HSE06 hybrid DFT run on LaScTa2Se8 (No. 8) finished: theoretical band gap = 1.1 eV
HSE06@PBE run on Na2TaNbO6 (No. 123) finished: theoretical band gap = 3.6 eV
GGA-PBE run on Pb2CdFeO4 (No. 47) finished: theoretical band gap = 0.0 eV
GGA-PBE run on In3Ga3WO12 (R3), +2% biaxial strain in the (0001) plane, other dimensions held finished: theoretical band gap = 1.7 eV
GGA-PBEsol run on HfTaNbN3 (No. 11), ε = -2.4% along [100], all other strain components zero finished: theoretical band gap = 0.0 eV
GGA-PBE run on α-sodium metavanadate (No. 15), (100) biaxial strain, ε = +1% finished: theoretical band gap = 3.2 eV [experimental value: unstrained NaVO3 (C2/c): band gap = 3.1 eV (powder, 295 K, diffuse reflectance)]
GLLB-SC run on orthorhombic MgSiN2 (Pna21), -3% biaxial strain in the (100) plane finished: theoretical band gap = 6.9 eV [experimental value: unstrained MgSiN2 (Pna21): band gap = 5.6 eV (X-ray emission and absorption)]
DFT-LDA run on CuNi2AgAl4 (No. 123) finished: theoretical band gap = 0.0 eV
GGA-PBEsol run on Ru2P (diruthenium phosphide) (No. 62), (001) in-plane biaxial strain of +1%, no out-of-plane cell relaxation finished: theoretical band gap = 0.0 eV
HSEsol run on HfZr3Se8 (No. 164), (0001) biaxial strain, ε = +1% finished: theoretical band gap = 0.6 eV
DFT-LDA run on BaTiCO (No. 156) finished: theoretical band gap = 1.2 eV
HSE06 hybrid DFT run on BiSbSeTe2, sheet, +1% biaxial strain in its plane finished: theoretical band gap = 1.1 eV
HSE06@PBE run on cubic gallium phosphide, (001) in-plane biaxial strain of -3%, no out-of-plane cell relaxation finished: theoretical band gap = 2.1 eV [experimental value: unstrained GaP (F-43m): band gap = 2.24 eV (300 K)]
GGA-PBE run on Ga7P4Sb3 (No. 8), (001) biaxial strain, ε = -1.5% finished: theoretical band gap = 0.1 eV
TPSS run on Sn2GeC (No. 25) finished: theoretical band gap = 0.0 eV
r2SCAN meta-GGA run on NbMo3 (Cmmm), +2% uniaxial strain along [010], other dimensions held finished: theoretical band gap = 0.0 eV
optB88-vdW run on ZB indium phosphide finished: theoretical band gap = 0.3 eV [experimental value: band gap = 1.35 eV (sphalerite, at Γ)]
DFT-LDA run on B1 lanthanum monoselenide finished: theoretical band gap = 0.0 eV [experimental value: band gap = 0 eV (NaCl type, a metal, no gap)]
DFT-LDA run on A15 Mo3Ga finished: theoretical band gap = 0.0 eV [experimental value: band gap = 0 eV (a metal, no gap)]
rVV10 run on Zn6Sb3BrCl2 (No. 157) finished: theoretical band gap = 0.0 eV
PBE+D3 run on SnSiS4 (P2) finished: theoretical band gap = 1.5 eV
AM05 run on Mo3Al (Fm-3m) finished: theoretical band gap = 0.0 eV [experimental value: Mo3Al (Pm-3n): band gap = 0 eV (a metal, no gap)]
WC run on AgCu3O2 (No. 64), +1% uniaxial strain parallel to [100] finished: theoretical band gap = 0.5 eV
PBE0 run on Mg3SiGe2N6 (No. 159) finished: theoretical band gap = 2.5 eV
r2SCAN meta-GGA run on CuPt-ordered GaAlAs2 (R3m) finished: theoretical band gap = 0.5 eV
HSE06 hybrid DFT run on AlGaN2 (P3m1) finished: theoretical band gap = 3.9 eV
GGA-PBE run on Sn4SSe7 (No. 5), same cell size and shape as Ge4SSe7 finished: theoretical band gap = 1.2 eV
GGA-PBEsol run on La2Zn17 (No. 166) finished: theoretical band gap = 0.0 eV
r2SCAN meta-GGA run on Si2CGe (P3m1), +1.6% biaxial strain in the (11-20) plane finished: theoretical band gap = 0.0 eV
GGA-PBE run on Zr2TiVSi4 (No. 47), at 7.5 GPa finished: theoretical band gap = 0.0 eV
PBE+D3(BJ) run on Li3AlH6 (R-3), +2% uniaxial strain along [0001] finished: theoretical band gap = 3.5 eV
HSE06@PBE run on double perovskite Ba2ZnMoO6 finished: theoretical band gap = 4.0 eV